Computed values

Formula, Space group, System, experimental value, Theory, Remark, Result
WV4Al, F-43m, -, -, MACE-MPA-0 (machine-learned potential), -, Poisson's ratio (Hill average) 0.363; longitudinal speed of sound in a polycrystal 5.774 km/s; transverse speed of sound in a polycrystal 2.676 km/s; elastic Debye temperature 369.3 K
Zr4RuRh3, "Amm2, orthorhombic", -, -, DFT (r2SCAN), -, formation energy -0.83 eV per atom
ordered RhAl0.5Ga0.5, "P-3m1, trigonal", 3:3 superlattice, -, PET-MAD-S 1.6 (machine-learned potential), -, bulk modulus 181 GPa
VAu2, "Immm, orthorhombic", -, -, RPA@PBEsol, doubtful: it includes the strain energy of another functional's geometry, formation energy -0.07 eV per atom
MgFePd2, Pmmm, -, -, PET-OMat-S (machine-learned potential), not the ground state, elastic Debye temperature 301.9 K
Na2TiAlTe4, "P-3m1, trigonal", 2:2 superlattice, -, MACE-MPA-0 (machine-learned potential), -, formation energy -0.72 eV per atom
beta-RbCuC2, -, -, -, DFT-PBEsol, -, median energy of the optical transitions 4.104 eV
LiScS2, "P3m1, trigonal", -, -, AM05, -, hole mass (harmonic mean over directions) 0.498 m_e
AlCo2, "Fd-3m, cubic", -, -, DFT-PBEsol, -, formation energy -0.16 eV per atom
Pt2In3, "P-3m1, trigonal", -, -, DFT-PBEsol, -, formation energy -0.48 eV per atom
V6GaNi, "Pm-3, cubic", 1:1 superlattice, -, PET-OMat-S (machine-learned potential), -, elastic Debye temperature 460.2 K
Po3Bi2, -, "2D form, bilayer, 180° twist, Po on top of Po", -, TM, -, electron affinity 4.38 eV
AlAg, "P-3m1, trigonal", 4:4 superlattice, -, hybrid DFT (HSE06), -, bulk modulus 87 GPa
Zr2MnZn, "P4/mmm, tetragonal", -, -, DFT-PBEsol, -, reflectance at 589 nm 55.60 %; refractive index at 589 nm 3.800; extinction coefficient at 589 nm 3.346; refractive index at 193 nm 1.139; extinction coefficient at 193 nm 2.244
BaSrAu2As2, P-3m1, 1 + 1 superlattice, -, DFT-PBEsol, -, volume 25.5 Å³ per atom
Ti2AgAu, "Pmm2, orthorhombic", 1:1 superlattice, -, AM05, doubtful: it includes the strain energy of another functional's geometry, formation energy -0.16 eV per atom
ordered In0.5Ga0.5VO4, "P2, monoclinic", 1:1 superlattice, -, DFT (r2SCAN), -, density 5.531 g/cm³; mean distance to the nearest neighbour 1.826 Å; lattice constant a 4.591 Å; lattice constant b 5.575 Å; lattice constant c 4.862 Å; β of the conventional cell 91.24 °
UPS, P4/nmm, -, volume 19.34 Å³/atom (diffraction), DFT (r2SCAN), -, volume 19.9 Å³ per atom
FeCoZnSi, "P4/mmm, tetragonal", 1:1 superlattice, -, PET-OMat-S (machine-learned potential), -, elastic constant C44 123.9 GPa; Poisson's ratio (Hill average) 0.274; longitudinal speed of sound in a polycrystal 6.213 km/s; transverse speed of sound in a polycrystal 3.469 km/s; elastic Debye temperature 512.8 K
MoFe3, Cmcm, -, -, RPA@PBEsol, doubtful: it includes the strain energy of another functional's geometry, formation energy 0.09 eV per atom
HgCN2, "R-3m, rhombohedral", -, -, DFT-PBEsol, -, mean electron effective mass 0.51 electron masses
CuRuAl2, "P4/mmm, tetragonal", 1:1 superlattice, -, DFT (LDA), -, computed band gap 0.00 eV
La4Se3S3, Pm, 1 + 1 superlattice, -, DFT-PBEsol, -, onset of strong absorption (10 per μm) 2.361 eV; reflectance at 589 nm 29.61 %; refractive index at 589 nm 3.367; extinction coefficient at 589 nm 0.250; refractive index at 193 nm 1.957; extinction coefficient at 193 nm 2.182
B2 Mo0.5W0.5, "Pm-3m, cubic", 1:1 superlattice, -, TPSS, -, density of states within about 0.4 eV of the Fermi level 0.533 states/eV per atom